How well do first-principles methods describe tetragonal MoO2?

Lattice constant c: calculated: GGA-PBEsol 3.159 Å; r²SCAN 3.188 Å; LDA 2.667 Å; GGA-PBE 3.196 Å; r2SCAN+D3(BJ) 3.191 Å | experiment: 2.814 Å (diffraction)